{"formula": "MgY₂O₄", "sg": "I4/mmm", "case": "under 4 GPa", "xc": "DFT (LDA)", "computed band gap [eV]": 3.02}
{"formula": "GaAl₃N₄", "sg": "P4̄3m", "xc": "PET-OMat-S (machine-learned potential)", "volume [Å³ per atom]": 10.9}
{"formula": "VCoNiSi₆", "sg": "I4mm", "case": "biaxial ε_∥ = +2%, (001) plane", "xc": "DFT-PBE", "density of states within about 0.2 eV of the Fermi level [states/eV per atom]": 0.357, "energy relative to the unstrained cell [meV/atom]": 6.824, "mean in-plane stress, positive in tension [GPa]": 3.667}
{"formula": "Zr₆AlSiC₄", "sg": "P6̄m2", "xc": "MACE-MPA-0 (machine-learned potential)", "elastic constant C44 [GPa]": 121.3, "Poisson's ratio (Hill average)": 0.230, "longitudinal speed of sound in a polycrystal [km/s]": 7.526, "transverse speed of sound in a polycrystal [km/s]": 4.457, "elastic Debye temperature [K]": 588.6}
{"formula": "cubic La₂O₃", "sg": "Ia3̄", "xc": "PET-MAD-S 1.6 (machine-learned potential)", "volume [Å³ per atom]": 18.2, "lab value": "volume = 18.62 Å³/atom (diffraction)"}
{"formula": "In₂GaAlN₄", "sg": "P3m1", "case": "biaxial ε_∥ = +0.5%, (0001) plane", "xc": "DFT-PBE", "mean electron effective mass [electron masses]": 0.10}
{"formula": "demicheleite-(Cl) (BiSCl)", "case": "biaxial ε_∥ = -1.5%, (001) plane", "xc": "PBE+D3(BJ)", "longest distance from S to its first shell of neighbours [Å]": 2.705, "strain normal to the (001) plane [%]": 2.495}
{"formula": "BiGaS₃", "sg": "R3c", "case": "under 0.5 GPa", "xc": "DFT-PBE", "hole mass (harmonic mean over directions) [m_e]": 0.501}
{"formula": "BaSb2", "sg": "Pa-3", "xc": "DFT-PBE", "formation energy [eV per atom]": -0.25}
{"formula": "SrO₂", "sg": "I4/mmm", "xc": "revPBE", "volume [Å³ per atom]": 15.0, "lab value": "volume = 13.76 Å³/atom (diffraction)"}
{"formula": "wurtzite InAs", "sg": "P6₃mc", "case": "biaxial ε_∥ = -1.5%, (0001) plane", "xc": "DFT-PBE", "volume [Å³ per atom]": 29.0, "lab value": "unstrained InAs (F-43m): volume = 27.79 Å³/atom (diffraction)"}
{"formula": "FePCl", "sg": "Pmn2₁", "xc": "DFT-PBEsol", "remark": "doubtful", "hole mass (harmonic mean over directions) [m_e]": 3.191}
{"formula": "ZrTiN2", "sg": "R-3m", "xc": "DFT-PBE", "density of states within about 0.2 eV of the Fermi level [states/eV per atom]": 0.406, "mean Fermi velocity [10⁵ m/s]": 6.599}
{"formula": "ScYSi₂O₇", "sg": "C2", "case": "at the lattice parameters of ScInSi₂O₇", "xc": "DFT-PBE", "hole mass (harmonic mean over directions) [m_e]": 2.998}
{"formula": "CaHf₂O₅", "sg": "Cmcm", "xc": "MACE-MPA-0 (machine-learned potential)", "volume [Å³ per atom]": 14.8}
{"formula": "PtCo₂Ni", "sg": "P4/mmm", "xc": "SCAN", "density of states within about 0.2 eV of the Fermi level [states/eV per atom]": 0.704, "mean Fermi velocity [10⁵ m/s]": 3.683, "spin polarisation near the Fermi level [%]": -59.53, "largest spin moment on one atom [μB]": 2.144}